In experiments on InP (F-43m), the volume is 25.41 Å³/atom (diffraction). We ran DFT-LDA on InP (R-3m) and found that its volume is 24.7 Å3/atom.

When bismuth thiophosphate (I-4) is calculated with HSE03, the calculated Eg (direct) is 1.706 eV.

We ran GGA-PBEsol on NiPdIrSi6 (Imm2) and found that its N(E) within ~0.2 eV of EF is 0.190 states/eV per atom.

We ran GGA-PBE on Rh5B4 (P63/mmc) (at 5 GPa) and found that its calculated bandgap is 0.00 eV.

We ran GGA-PBE on NbTaTiC3 (P3m1) and found that its theoretical density is 9.085 g/cm^3 and its ⟨dNN⟩ is 2.208 Å.

When PtHfGe (F-43m) (keeping the TiPtGe lattice) is calculated with PET-OMat-S+D3(BJ) (machine-learned potential), the K0 is 237 GPa.

When CuTa (Cmcm) is calculated with GGA-PBE (remark: doubtful), the average Fermi velocity is 3.415 10⁵ m/s.

When Mo2PSe2 (R-3m) (keeping the Mo2PTe2 lattice) is calculated with PBE+D3(BJ), the calculated bandgap is 0.00 eV.